Simulation summary

Sc4Te3S4 (C2/m, No. 12)
functional: PET-OMat-S (machine-learned potential)
volume: 23.9 Å³ per atom

Ba2IrPtSe6 (Fm-3m, No. 225)
functional: PET-MAD-S 1.6 (machine-learned potential)
volume: 26.0 Å³ per atom

Pb2Zn2STe3 (C2/m)
functional: DFT (r2SCAN)
volume: 31.2 Å³ per atom

ordered Mg0.5Zn0.25Hg0.25Te (Amm2, No. 38)
functional: PET-MAD-S 1.6 (machine-learned potential)
volume: 32.8 Å³ per atom

Li6AsBi (P-6m2)
functional: DFT-PBEsol
volume: 18.2 Å³ per atom

NbV3Se6Te2 (P3m1, No. 156)
functional: optPBE-vdW
volume: 23.2 Å³ per atom

Rh3Pt4 (Immm, No. 71)
functional: DFT (r2SCAN)
volume: 14.7 Å³ per atom

Al5N3PAs (R3m), at 5 GPa
functional: PET-MAD-S 1.6 (machine-learned potential)
volume: 13.6 Å³ per atom

LaIrZn (P-62m, No. 189)
functional: SevenNet-0 (machine-learned potential)
volume: 21.1 Å³ per atom

AgMnTiS4 (Imma)
functional: DFT-PBEsol
volume: 18.3 Å³ per atom

Sr2Os4GeP3 (Amm2), at 9 GPa
functional: DFT-PBEsol
volume: 16.5 Å³ per atom

GeSi5 (P-3m1), -1% uniaxial strain along [0001]
functional: CHGNet 0.3.0 (machine-learned potential)
volume: 20.9 Å³ per atom

Ag3P11 (Cm), at 1.5 GPa
functional: hybrid DFT (HSE06)
volume: 20.1 Å³ per atom
experimental value: Ag3P11 (Cm) at ambient pressure: volume = 20.31 Å³/atom (diffraction)

Mn2InGe (P4/mmm, No. 123)
functional: DFT-PBEsol
volume: 14.2 Å³ per atom

AgAuGeO2 (C2/c, No. 15)
functional: DFT (r2SCAN)
volume: 16.0 Å³ per atom

HP1-SiS2 (P21/c, No. 14), uniaxial [001] strain of -2.4%
functional: MACE-MPA-0+D3(BJ) (machine-learned potential)
volume: 23.0 Å³ per atom
experimental value: unstrained SiS2 (I-42d): volume = 21.34 Å³/atom (diffraction)

Cr2CoGe (P4/mmm, No. 123)
functional: HSE03
volume: 11.4 Å³ per atom

Y5CoHg4 (P4/mmm, No. 123), under 1 GPa pressure
functional: DFT (r2SCAN)
volume: 24.0 Å³ per atom

Hf3Zr2MnGaSb2 (Amm2, No. 38), alternating spin-up and spin-down (100) planes
functional: HSE03
volume: 21.7 Å³ per atom

Cu6S5Se (R3m, No. 160)
functional: PET-OMAD-S (machine-learned potential)
volume: 17.3 Å³ per atom

SrVMnP2 (I-4m2, No. 119)
functional: DFT (r2SCAN)
remark: doubtful
volume: 19.3 Å³ per atom

Zn6NAsBi2 (Fm-3m, No. 225)
functional: DFT (r2SCAN)
volume: 18.9 Å³ per atom

Lu2C (P-3m1)
functional: PET-OMat-S (machine-learned potential)
volume: 21.0 Å³ per atom

AgSnSb (F-43m, No. 216)
functional: DFT (r2SCAN)
volume: 26.3 Å³ per atom

double perovskite Sr2CoReO6
functional: DFT (r2SCAN)
remark: doubtful
volume: 12.2 Å³ per atom
experimental value: volume = 12.30 Å³/atom (diffraction)

LaRuRhPt3 (Imma, No. 74)
functional: DFT-PBEsol
volume: 17.7 Å³ per atom

ordered Hf0.5Zr0.5Pt6In (I4/mmm, No. 139)
functional: DFT-PBEsol
volume: 15.9 Å³ per atom

MgSc2Sn2 (P4/mbm, No. 127)
functional: DFT-PBEsol
volume: 22.7 Å³ per atom

ScFeSi (Pnma, No. 62)
functional: hybrid DFT (HSE06)
volume: 14.4 Å³ per atom

RuP4 (C2221, No. 20)
functional: DFT (r2SCAN)
volume: 15.5 Å³ per atom
experimental value: RuP4 (P-1): volume = 15.44 Å³/atom (diffraction)

Ge2PbC2 (Ima2, No. 46)
functional: PET-MAD-S 1.6 (machine-learned potential)
volume: 17.6 Å³ per atom

FeIr2Al3 (P4/mmm, No. 123)
functional: MACE-MPA-0 (machine-learned potential)
volume: 13.0 Å³ per atom